## TiSn3S4Te4 (R3m)
PET-OMat-S (machine-learned potential) results
C44: 1.33 GPa

## Al₂CeLaSn₂ (P-6m2)
PET-OMat-S (machine-learned potential) results
C44: 46.75 GPa

## Pb₄SeTe₃ (R3m)
PET-OMat-S (machine-learned potential) results
C44: 21.76 GPa
VRH Poisson's ratio: 0.296
polycrystalline longitudinal sound velocity: 2.530 km/s
aggregate shear-wave velocity VS: 1.362 km/s
θD^el: 138.7 K

## GeSi₁₁ (P3m1)
SevenNet-l3i5 (machine-learned potential) results
C44: 42.72 GPa
VRH Poisson's ratio: 0.278
Vickers hardness (empirical model): 7.076 GPa
polycrystalline longitudinal sound velocity: 7.731 km/s
aggregate shear-wave velocity VS: 4.284 km/s
θD^el: 517.6 K

## Nb (Im-3m)
revPBE results
C44: 16.84 GPa
VRH Poisson's ratio: 0.422
polycrystalline longitudinal sound velocity: 4.879 km/s
aggregate shear-wave velocity VS: 1.796 km/s
θD^el: 230.6 K
experimental value: C44 = 28.7 GPa (bcc, single crystal, adiabatic), Poisson's ratio = 0.397 (bcc, 298 K), longitudinal speed of sound = 4.92 km/s (polycrystal, 293 K), transverse speed of sound = 2092 m/s (293 K), Debye temperature = 276 K (calorimetric, low-temperature limit)

## In3AlAsSb3 (R3m)
PET-OMat-S (machine-learned potential) results
C44: 25.11 GPa

## rock-salt NNb
DFT (PBE) results
C44: 79.48 GPa
VRH Poisson's ratio: 0.313
polycrystalline longitudinal sound velocity: 7.693 km/s
aggregate shear-wave velocity VS: 4.014 km/s
θD^el: 605.3 K
experimental value: C44 = 117 GPa (295 K, neutron scattering), Poisson's ratio = 0.26 (sound velocity), Debye temperature = 363 K (calorimetric, heat capacity); NNb (hexagonal epsilon-NNb, P63/mmc): longitudinal speed of sound = 8.77 km/s (ceramic, 300 K, ultrasonic interferometry), transverse speed of sound = 4.91 km/s (ceramic, 300 K, ultrasonic interferometry)

## CdSe₂Te₅Zn₆ (R3m)
MACE-MPA-0 (machine-learned potential) results
C44: 16.34 GPa
VRH Poisson's ratio: 0.313
polycrystalline longitudinal sound velocity: 3.641 km/s
aggregate shear-wave velocity VS: 1.899 km/s
θD^el: 206.0 K

## B2 HfPt (Pm-3m)
DFT (PBEsol) results
C44: 50.70 GPa
VRH Poisson's ratio: 0.421
polycrystalline longitudinal sound velocity: 3.725 km/s
aggregate shear-wave velocity VS: 1.377 km/s
θD^el: 178.4 K

## C₂Hf₂NNb (P3m1)
PET-MAD-S 1.6 (machine-learned potential) results
C44: 179.2 GPa
VRH Poisson's ratio: 0.228
polycrystalline longitudinal sound velocity: 6.301 km/s
aggregate shear-wave velocity VS: 3.742 km/s
θD^el: 541.0 K

## AgO (P4₂/mmc)
SevenNet-l3i5 (machine-learned potential) results
C44: 7.11 GPa
VRH Poisson's ratio: 0.458
polycrystalline longitudinal sound velocity: 4.203 km/s
aggregate shear-wave velocity VS: 1.166 km/s
θD^el: 159.8 K

## Li₂NbO₆Sb (R-3)
PET-OMAD-S (machine-learned potential) results
C44: 92.09 GPa
VRH Poisson's ratio: 0.247
polycrystalline longitudinal sound velocity: 7.055 km/s
aggregate shear-wave velocity VS: 4.091 km/s
θD^el: 616.5 K

## Si₃Sn₅ (P3m1)
SevenNet-l3i5 (machine-learned potential) results
C44: 13.58 GPa
VRH Poisson's ratio: 0.360
Vickers hardness (empirical model): 2.413 GPa
polycrystalline longitudinal sound velocity: 3.917 km/s
aggregate shear-wave velocity VS: 1.833 km/s
θD^el: 198.7 K

## C₅Nb₄Ta (R-3m)
PET-OMAD-S (machine-learned potential) results
C44: 173.8 GPa

## Al₂As₃Ga₂Sb (R3m)
GFN1-xTB (tight binding) results
C44: 22.34 GPa

## body-centered cubic Ta
DFT (PBEsol) results
C44: 75.01 GPa
VRH Poisson's ratio: 0.355
polycrystalline longitudinal sound velocity: 4.188 km/s
experimental value: C44 = 82 GPa (bcc), Poisson's ratio = 0.35 (body-centered cubic), longitudinal speed of sound = 4.1 km/s (polycrystal, 293 K)

## SrAl2HfO6 (P-3m1)
MACE-MPA-0 (machine-learned potential) results
C44: 97.65 GPa

## CHfNSi (P4/mmm)
MACE-MPA-0 (machine-learned potential) results
C44: 86.58 GPa
VRH Poisson's ratio: 0.286
polycrystalline longitudinal sound velocity: 6.531 km/s
aggregate shear-wave velocity VS: 3.574 km/s
θD^el: 533.5 K

## GaIn₂Sb₃ (I-4m2)
PET-OMat-S (machine-learned potential) results
C44: 26.53 GPa
VRH Poisson's ratio: 0.277
Vickers hardness (empirical model): 2.932 GPa
polycrystalline longitudinal sound velocity: 3.429 km/s
aggregate shear-wave velocity VS: 1.903 km/s
θD^el: 194.2 K

## GeHfMg₂O₆ (R3)
SevenNet-0 (machine-learned potential) results
C44: 64.23 GPa
VRH Poisson's ratio: 0.287
polycrystalline longitudinal sound velocity: 6.357 km/s
aggregate shear-wave velocity VS: 3.472 km/s
θD^el: 519.8 K

## BiLi₂S₆Sb (R-3)
PET-OMat-S (machine-learned potential) results
C44: 10.20 GPa

## GaIn₂N₃ (P3m1)
MACE-MPA-0 (machine-learned potential) results
C44: 52.61 GPa
VRH Poisson's ratio: 0.290
Vickers hardness (empirical model): 8.977 GPa
polycrystalline longitudinal sound velocity: 5.586 km/s
aggregate shear-wave velocity VS: 3.039 km/s
θD^el: 412.2 K

## HgS₂Te₂Zn₃ (P3m1)
PET-OMAD-S (machine-learned potential) results
C44: 17.16 GPa

## rock-salt CV (Fm-3m)
DFT (PBE) results
C44: 185.8 GPa
VRH Poisson's ratio: 0.219
polycrystalline longitudinal sound velocity: 10.06 km/s
aggregate shear-wave velocity VS: 6.038 km/s
θD^el: 954.6 K
experimental value: Poisson's ratio = 0.22 (cubic)